DFT results

PET-OMat-S (machine-learned potential) predicts that Ag₃Ba₂Sn₄Zn [P4̄m2, tetragonal] has a G_VRH of 13.13 GPa, an E_Hill of 36.05 GPa, an elastic stiffness constant C11 of 71.58 GPa, an elastic stiffness constant C12 of 26.54 GPa, an elastic stiffness constant C13 of 39.94 GPa and an elastic stiffness constant C33 of 71.64 GPa.
GGA-PBEsol predicts that Ag₂CdGeSSe₃ [P1, triclinic] has a formation enthalpy of -0.3 eV atom⁻¹.
HSE predicts that SrTe₄Y₂ [P2/m, monoclinic] has a calculated electronic band gap of 1.4 eV.
GGA-PBEsol gives NTi [P6₃/mmc, hexagonal] (at 1.5 gigapascals) a density of states N(E) averaged over approximately EF ± 0.2 eV of 0.456 states/eV per atom.
AK13 gives Zr2SnS6 [P-3m1] a direction-averaged hole mass mh (harmonic mean) of 1.536 m_e.
PET-MAD-S 1.6 (machine-learned potential) predicts that Pb2CdSnSe4 [Cmmm] (remark: without LO-TO splitting) has a maximum zone-center phonon frequency (no LO-TO splitting) of 156 cm⁻¹.
HSE gives BCo₂ [I4/mcm, tetragonal] (-0.5% uniaxial deformation along [110]) (remark: doubtful) a volume per atom of 9 Å³/atom. When unstrained BCo2 (I4/mcm) is measured, the volume is 8.85 Å³/atom (diffraction).
GGA-PBEsol gives Co₅Si [Cmmm, orthorhombic] (FM spin arrangement) a formation enthalpy of -0.2 eV atom⁻¹.
HSE gives SrCd2YTe4 [P2/m] a Debye temperature from elastic wave velocities of 165.1 K.
LAK gives InLiNiZr [P4/nmm, tetragonal] a density of states N(E) averaged over approximately EF ± 0.2 eV of 0.393 states/eV per atom.
DFT-LDA predicts that TiNb3S8 [P-3m1] (-1% biaxial strain in the (0001) plane) has a calculated electronic band gap of 0.0 eV.
HSE gives Ca₃CoO [Pm3̄m, cubic] (magnetic moments in a 120° spiral) (remark: doubtful) an energy referenced to the solution from a parallel initial spin alignment of 45.28 meV per Co atom.
GGA-PBEsol predicts that CuMg₅Ni₂O₈ [P4/mmm, tetragonal] (remark: doubtful) has a min. optical phonon freq. at Γ (imag. as negative) of 135.6 cm⁻¹.
SCAN gives AsCd₂GeP₃Si [P1, triclinic] a calculated lowest direct band-gap energy E_dir of 1.397 eV.
GGA-PBEsol gives RhSi2 [Fm-3m] a volume per atom of 15 Å³/atom.
r²SCAN gives AsBiP₄Sc₆ [C2/m, monoclinic] a density of states N(E) averaged over approximately EF ± 0.4 eV of 0.144 states/eV per atom.
r²SCAN gives Al₃As₄Ga₄N₃ [Imm2, orthorhombic] a calculated lowest direct band-gap energy E_dir of 0.326 eV.
r²SCAN gives CoCuPt₄W₂ [P4/mmm, tetragonal] a cell parameter a of 3.847 Å, a lattice parameter c of 7.829 Å, a volumetric mass density of 18.20 g/cm³ and an average nearest-neighbor distance of 2.720 Å.
MS-PBEl gives ZnNi5 [P-62m] (remark: doubtful: it includes the strain energy of another functional's geometry) a formation enthalpy of 0.0 eV atom⁻¹.
r²SCAN gives Al₄Ga₂P₃Sb₃ [P4̄m2, tetragonal] (ordered P4̄m2 structure with 22% unlike-atom pairs) a direction-averaged hole mass mh (harmonic mean) of 0.221 m_e.
DFT-LDA predicts that Mg₂O₆PY [R3, rhombohedral] has a direction-averaged hole mass mh (harmonic mean) of 4.787 m_e.
optPBE-vdW predicts that Co₅MnTl₆ [Cmmm, orthorhombic] (remark: doubtful: it includes the strain energy of another functional's geometry) has a formation enthalpy of 0.7 eV atom⁻¹.
PBEsol+D3(BJ) gives BaO₃Sr₃ [Imm2, orthorhombic] (-1% isotropic strain within the (001) plane) a direction-averaged hole mass mh (harmonic mean) of 0.544 m_e.
rigid-ion Morse (force field) gives Al₃CrNi₂O₈ [R3̄m, rhombohedral] (remark: without LO-TO splitting) a maximum zone-center phonon frequency (no LO-TO splitting) of 929 cm⁻¹.